First-principles data

Q: What does PET-OMat-S (machine-learned potential) give for ordered Ba₀.₅Sr₀.₅HfO₃ in P4/mmm, No. 123?
A: The volume is 14.5 Å³/atom.

Q: What does DFT (PBE) give for CrWB₂ in Amm2, No. 38 (-1.2% biaxial strain in the (100) plane)?
A: The density of states within about 0.2 eV of the Fermi level is 0.526 states/eV per atom and the mean Fermi velocity is 4.433 10⁵ m/s.

Task: estimate the DFT (PBEsol) result for WS3 in P4/nmm (remark: doubtful: it relaxed to a cell whose proportions differ from the given one's by over 8%).
Answer: volume 28.5 Å³/atom

Task: estimate the DFT (PBE) result for ordered SrZr₀.₅Ti₀.₅O₃ in Pmm2, No. 25 (on the lattice of Ba2ZrTiO6).
Answer: mean distance to the nearest neighbour 2.099 Å and mean distance from the Sr site to its 12 nearest neighbours 2.955 Å

Task: estimate the DFT (PBE) result for ordered PdNiGe₀.₅Si₁.₅ in Pm, No. 6 (+1.5% shear strain between [010] and [100]).
Answer: density of states within about 0.2 eV of the Fermi level 0.298 states/eV per atom, energy relative to the unstrained cell 0.877 meV/atom and shear stress 1.332 GPa

Task: estimate the SevenNet-0 (machine-learned potential) result for a nanosheet of PtSSe (-0.8% biaxial strain in its plane).
Answer: lowest optical phonon at the zone centre (negative if imaginary) 115.0 cm⁻¹

Task: estimate the DFT (PBEsol) result for cerussite (lead carbonate) (remark: without LO-TO splitting).
Answer: top optical phonon 1476 cm-1
As measured, it has a highest zone-centre phonon of 1477 cm⁻¹ (298 K, Raman spectroscopy).

Q: What does DFT (PBEsol) give for CoNi₃ in R3̄m, No. 166 (+1.5% biaxial strain in the (0001) plane)?
A: The strain normal to the (0001) plane is -0.816 %.

Task: estimate the PET-OMat-S (machine-learned potential) result for Ti2ZnSn in Pmmm (at 3 GPa).
Answer: volume 17.0 Å³/atom

Task: estimate the MS2 result for Fe3CoMn2 in P3m1.
Answer: density of states within about 0.2 eV of the Fermi level 1.187 states/eV per atom

Q: What does DFT (PBEsol) give for A15 Mo₃Ga in Pm3̄n, No. 223 (+2.4% biaxial strain in the (110) plane, other dimensions held)?
A: The mean distance to the nearest neighbour is 2.561 Å, the shortest distance from Ga to its first shell of neighbours is 2.760 Å and the longest distance from Ga to its first shell of neighbours is 2.806 Å.

Q: What does DFT (PBEsol) give for GaSc₂BN₄ in Pm, No. 6?
A: The mean electron mass is 0.79 m_e.

Task: estimate the DFT (PBEsol) result for GeSi7 in R3m (-0.75% biaxial strain in the (0001) plane).
Answer: strain normal to the (0001) plane 0.344 %

Task: estimate the r2SCAN+rVV10 result for Hf2Nb3N5 in P-6m2 (remark: doubtful: it includes the strain energy of another functional's geometry).
Answer: energy of formation -1.43 eV/atom

Task: estimate the DFT (PBEsol) result for 3C-silicon carbide (-2% biaxial strain in the (111) plane).
Answer: static permittivity 10.2
In the lab, unstrained SiC (β, F-43m) shows a static permittivity of 9.72 (300 K).

Q: What does DFT (PBE) give for ordered Sn₀.₁₂₅Si₀.₈₇₅ in Pm, No. 6 (-1% biaxial strain in the (001) plane)?
A: The lattice constant a is 7.858 Å, the lattice constant b is 3.923 Å, the lattice constant c is 11.97 Å, the density is 3.003 g/cm³, the mean distance to the nearest neighbour is 2.385 Å and the shortest distance from Sn to its first shell of neighbours is 2.538 Å.

Task: estimate the DFT (r2SCAN) result for Co3Ni2Si10 in C2/m (-2% uniaxial strain along [100]).
Answer: density of states within about 0.4 eV of the Fermi level 0.202 states/eV per atom, energy relative to the unstrained cell 4.314 meV/atom and uniaxial stress, positive in tension -5.711 GPa

Task: estimate the MACE-MPA-0 (machine-learned potential) result for Hf₂ZrGeO₈ in Pmm2, No. 25.
Answer: volume 11.3 Å³/atom

Task: estimate the PBE0 result for Sc₃InAl₂N₆ in P4mm, No. 99.
Answer: calculated smallest direct gap 2.250 eV

Task: estimate the DFT-LDA result for SnSi3C4 in P-43m (+0.5% uniaxial strain along [111]).
Answer: energy relative to the unstrained cell 0.409 meV/atom and uniaxial stress, positive in tension 2.334 GPa

Task: estimate the DFT (PBEsol) result for FeCo2 in C2/m (-1.5% uniaxial strain along [001]).
Answer: net moment 1.88 μB/atom

Task: estimate the WC result for CuMnP in P-62m (remark: doubtful: it includes the strain energy of another functional's geometry).
Answer: energy of formation -0.19 eV/atom

Task: estimate the DFT (PBEsol) result for ordered Sn₀.₅Ge₀.₅Se₂ in P4̄2₁m, No. 113 (remark: without LO-TO splitting).
Answer: top optical phonon 209 cm-1

Task: estimate the DFT-LDA result for ordered Si₁.₅Ge₀.₅C in P3m1, No. 156.
Answer: density of states within about 0.4 eV of the Fermi level 0.209 states/eV per atom